Simulation summary

KBrF6 [R-3, rhombohedral] was studied in DFT (PBEsol), where its crystal density equals 3.196 g/cm³, its mean distance to the closest neighbouring atom equals 2.012 Å, its a-axis lattice constant equals 7.566 Å, its lattice constant c equals 7.327 Å and its ⟨dNN⟩ (K site, 12-fold coordination) equals 2.929 Å. Experimentally, it has a = 7.445, c = 7.287 Å (K[AsF6] type, single crystal, 100 K, single-crystal XRD).
ZnPdMg2 [P4/mmm, tetragonal] (ε_[110] = -1%, uniaxial) was studied in DFT (r2SCAN), where its electronic density of states near the Fermi level (within about 0.2 eV) equals 0.285 states/eV per atom.